First-principles data

InGaAl2O6 in R3 (biaxially strained by +0.8% in the (0001) plane) was studied in MACE-MPA-0+D3(BJ) (machine-learned potential), where its E_strain equals 1.785 meV per atom and its average in-plane normal stress (+ tensile, − compressive) equals 3.613 GPa.

Sn2Se3S in R-3m was studied in MACE-MPA-0 (machine-learned potential), where its C44 equals 17.50 GPa, its Poisson's ratio (Voigt–Reuss–Hill average) equals 0.257, its longitudinal sound speed in the polycrystalline material equals 3.431 km/s, its polycrystalline shear wave velocity equals 1.963 km/s and its Θ_D (elastic) equals 216.6 K.

Within DFT (LDA), rock-salt ZrN (remark: doubtful) is found to have a Fermi velocity averaged over the Fermi surface of 10.59 10⁵ m/s.

Bi2ScAlO6 in P4/mmm (under 1.5 GPa pressure) was studied in DFT-PBEsol, where its average volume per atom equals 12 Å³ per atom.

Within DFT-PBE, BaCaTi2O6 in Imm2 is found to have a cell length a of 5.654 Å, a b-axis lattice constant of 7.848 Å, a cell length c of 5.807 Å, a density ρ of 4.758 g/cm3 and a nearest-neighbor distance averaged over all atoms of 2.016 Å.

Within MACE-MPA-0 (machine-learned potential), Ga2AlSb3 in I-4m2 (biaxially strained by -3% in the (001) plane) is found to have an average volume per atom of 29 Å³ per atom.

Within PBE+D3(BJ), Li2ClF in P4/mmm is found to have a calculated band gap E_g of 6.6 eV.

PbSrTiSnO6 in P4/mmm was studied in DFT-PBEsol, where its calculated band gap E_g equals 1.8 eV.

In experiments on Si0.5Ge0.5 (diamond-type random alloy, Fd-3m), the highest zone-centre phonon is 490 cm⁻¹ (film, 300 K, Raman scattering). Within PET-OMAD-S (machine-learned potential), wurtzite SiGe (biaxially strained by +2.4% in the (11-20) plane) (remark: without LO-TO splitting) is found to have a highest optical phonon frequency at Γ of 389 cm-1.

Experiment gives CaCl2 (Pnnm) a band gap of 10.5 eV (single crystal, XPS and quantum yield). CaCl2 in Fm-3m was studied in GW (G₀W₀@PBE), where its calculated band gap E_g equals 7.5 eV.

Within DFT-PBE, GaAlNP in Cm (ε_biax = -3% in the (010) plane, all other strains zero) is found to have a hole effective mass m_h* harmonically averaged over directions of 0.299 m_e, an E_strain of 23.23 meV per atom and an average in-plane normal stress (+ tensile, − compressive) of -8.443 GPa.

Hg4ZnS2Te3 in R3m was studied in Stillinger-Weber (force field), where its C44 equals 16.35 GPa, its Poisson's ratio (Voigt–Reuss–Hill average) equals 0.351, its longitudinal sound speed in the polycrystalline material equals 3.106 km/s, its polycrystalline shear wave velocity equals 1.486 km/s and its Θ_D (elastic) equals 162.2 K.

In4GaP5 in Cm was studied in PET-OMat-S+D3(BJ) (machine-learned potential), where its average volume per atom equals 24 Å³ per atom.

Within revPBE, TiCoCuAl in Pmmm is found to have an enthalpy of formation of -0.3 eV atom⁻¹.

LaYO3 in P3m1 (uniaxial strain ∥ [1-100]: +2.4%) was studied in DFT (LDA), where its mean clamped-ion dielectric constant equals 4.644 and its long-wavelength index of refraction (isotropic average) equals 2.155.

RhCo2 in C2/m (uniaxial strain ∥ [010]: -3%) was studied in DFT-PBEsol, where its cell length a equals 13.21 Å, its b-axis lattice constant equals 2.491 Å, its cell length c equals 4.419 Å, its density ρ equals 10.68 g/cm3, its nearest-neighbor distance averaged over all atoms equals 2.466 Å and its d_min(Rh–first shell) equals 2.491 Å.

Within DFT-PBEsol, CoN in F-43m is found to have an average DOS within approximately ±0.2 eV of the Fermi level of 0.709 states/eV per atom, a Fermi velocity averaged over the Fermi surface of 5.063 10⁵ m/s, an isotropic shear modulus μ (Hill approximation) of 54.62 GPa, an E_VRH of 153.8 GPa, a C11 of 331.1 GPa and a C12 of 253.2 GPa.

Within DFT-PBE, NiCu7 in Cmmm (at 8 GPa) is found to have a cell length a of 5.056 Å, a b-axis lattice constant of 7.082 Å, a cell length c of 5.056 Å, a density ρ of 9.237 g/cm3, a nearest-neighbor distance averaged over all atoms of 2.513 Å and a d_min(Ni–first shell) of 2.511 Å.

Within hybrid DFT (HSE06), HfTiO4 in I-4m2 (+2% uniaxial strain along [001], other dimensions held) is found to have a calculated smallest direct gap of 3.974 eV.

In experiments on unstrained MoSe2 (2H, P63/mmc), the smallest direct gap is 1.69 eV (single crystal, 77 K, A exciton series limit, E perpendicular to c, exciton absorption series). Within DFT (LDA), 3R-MoSe2 (biaxially strained by -0.75% in the (0001) plane) is found to have a calculated smallest direct gap of 1.668 eV.

Experimentally, AlN (P63mc) has a band gap of 6.2 eV (wurtzite, 300 K, direct). AlN was studied in GW (G₀W₀@PBE), where its calculated smallest direct gap equals 5.653 eV.

A nanosheet of Sb4Se3Te3 (ε_biax = -3% in plane) was studied in HSE06@PBE, where its VBM depth below vacuum equals 4.8 eV.

Within DFT (r2SCAN), Ni4GeSi3 in R3 (biaxially strained by -1.5% in the (11-20) plane) is found to have an average DOS within approximately ±0.2 eV of the Fermi level of 0.310 states/eV per atom, an E_strain of 4.322 meV per atom and an average in-plane normal stress (+ tensile, − compressive) of -3.912 GPa.

HfTa2C3 in P2/m was studied in DFT (r2SCAN), where its cell length a equals 5.534 Å, its b-axis lattice constant equals 3.192 Å, its cell length c equals 7.821 Å, its density ρ equals 13.86 g/cm3, its nearest-neighbor distance averaged over all atoms equals 2.247 Å and its angle β between the conventional lattice vectors a and c equals 90.13 °.

Fe3Ni4Hg in Pmmm (ε_biax = +1.6% in the (001) plane, all other strains zero) was studied in vdW-DF-cx, where its average DOS within approximately ±0.2 eV of the Fermi level equals 0.825 states/eV per atom, its spin polarization near the Fermi level equals -56.10 % and its largest on-site spin moment equals 2.868 μ_B.

Within DFT-PBE, Ag2Li3F5 in I4/mmm is found to have a calculated band gap E_g of 0.0 eV.

Within DFT-PBEsol, half-Heusler MnPtSn in F-43m (+2% biaxial strain in the (111) plane, other dimensions held) is found to have a nearest-neighbor distance averaged over all atoms of 2.669 Å, a d_min(Mn–first shell) of 2.665 Å and a longest Mn–X distance (X = first-shell neighbor) of 2.691 Å.

Zn2GaIn3O8 in R-3m was studied in DFT-PBEsol, where its calculated band gap E_g equals 1.4 eV.

KLaTi2O6 in Amm2 (uniaxial strain ∥ [100]: +1%) was studied in DFT-PBEsol, where its longest K–X distance (X = first-shell neighbor) equals 2.891 Å and its average lateral strain equals -0.326 %.

chalcopyrite MgSiN2 in I-42d (uniaxial strain ∥ [110]: +1%) was studied in PET-OMAD-S+D3(BJ) (machine-learned potential), where its minimum optical phonon frequency ω_min at the Γ point (imaginary modes negative) equals 286.1 cm-1.

Within PET-OMAD-S (machine-learned potential), HfZrAl in Ima2 is found to have an enthalpy of formation of -0.3 eV atom⁻¹.

Within PET-OMat-S (machine-learned potential), Ag2In3 in C2/m (at 1 GPa) is found to have an average volume per atom of 22 Å³ per atom.